Computed values

Crystal, Symmetry, System, Functional, Remark, Result, experimental value
Li1 S3 Se1 Te1 Y3, "P6̄, #174", -, MACE-MPA-0 (machine-learned potential), -, E_form -1.43 eV per atom, -
Au1 Cu2 Sn3, "Cm, #8", -, PET-OMat-S (machine-learned potential), -, E_form -0.08 eV per atom, -
Al1 N1, "Fm3̄m, #225", "(0 0 1) surface, film 8.1 angstroms in thickness", PBEsol+D3, doubtful: it includes the strain energy of another functional's geometry, specific surface energy 1.97 J/m2, -
Pb3 Se1 Sn2 Te4, "I4mm, #107", "(1 0 0) surface, film 4.5 angstroms in thickness", r²SCAN, -, valence band maximum below the vacuum level 4.72 eV, -
Co1 P2, "P2₁/c, #14", -, r2SCAN+rVV10, -, theoretical minimum direct band gap 0.577 eV, "band gap = 0.34 eV (powder, temperature dependence of resistivity)"
ordered PbSi₀.₂₅Ge₁.₇₅, "P3m1, #156", -, GGA-PBE, -, D(E) averaged from about 0.4 eV below to about 0.4 eV above EF 0.229 states/eV per atom; formation energy referenced to the P6̄m2 phases of PbGe₂ and PbSi₂ 2.336 meV per atom, -
corundum-type In₂O₃, -, "(0001) surface, film 9.7 angstroms in thickness", GGA-PBEsol, -, average nearest-neighbor distance ⟨dNN⟩ 2.083 Å; slab thickness between the outermost nuclei 7.372 Å; shortest interatomic distance d_min 1.994 Å, -
As4 Ca4 Ga1 Li1, "Cm, #8", "(0 1 0) surface, film 4.2 angstroms in thickness", PBE+D3(BJ), -, valence band maximum below the vacuum level 4.48 eV, -
Ca1 O1 Pb1 Sr2, "P4/mmm, #123", -, PBE+D3(BJ), doubtful: the cell and its end members may not have kept one structure, formation energy referenced to the Pm3̄m phases of Sr₃PbO and Ca₃PbO 20.97 meV per atom, -
Al3 Co2 Ni1, "P3̄m1, #164", "neutral V_Co, periodic cell with 36 atoms", r2SCAN+rVV10, doubtful, net spin magnetisation per cell 7.999 Bohr magnetons, -
N1 Zr1, "P6₃/mmc, #194", "(101̄0) surface, film 8.2 angstroms in thickness", GGA-PBEsol, -, WF 3.98 eV, N1 Zr1 (Fm-3m): work function = 3.9 eV
Cd2 I1 P1, "R3m, #160", "(112̄0) surface, film 8.7 angstroms in thickness", GGA-PBEsol, -, theoretical band gap 1.40 eV, -
Fe1 Mn1 Ni1 Pd1, "P4mm, #99", "(1 1 0) surface, film 5.7 angstroms in thickness", GGA-PBEsol, -, average nearest-neighbor distance ⟨dNN⟩ 2.460 Å; slab thickness between the outermost nuclei 4.165 Å; shortest interatomic distance d_min 2.373 Å, -
Mo1 S1 Te1, "R3m, #160", -, r2SCAN+D3(BJ), -, cell length a 3.351 Å; c 19.65 Å; crystal density 6.663 g/cc; average nearest-neighbor distance ⟨dNN⟩ 2.519 Å; average interlayer spacing 6.549 Å, -
α-PbO, -, -, r2SCAN+rVV10, -, volume 19.8 Å³ per atom, "volume = 19.83 Å³/atom (295 K, diffraction)"
Sb2STe2, R3m, "sheet, 2 layers", r2SCAN+D3(BJ), doubtful, electron affinity (EA) 5.35 eV, -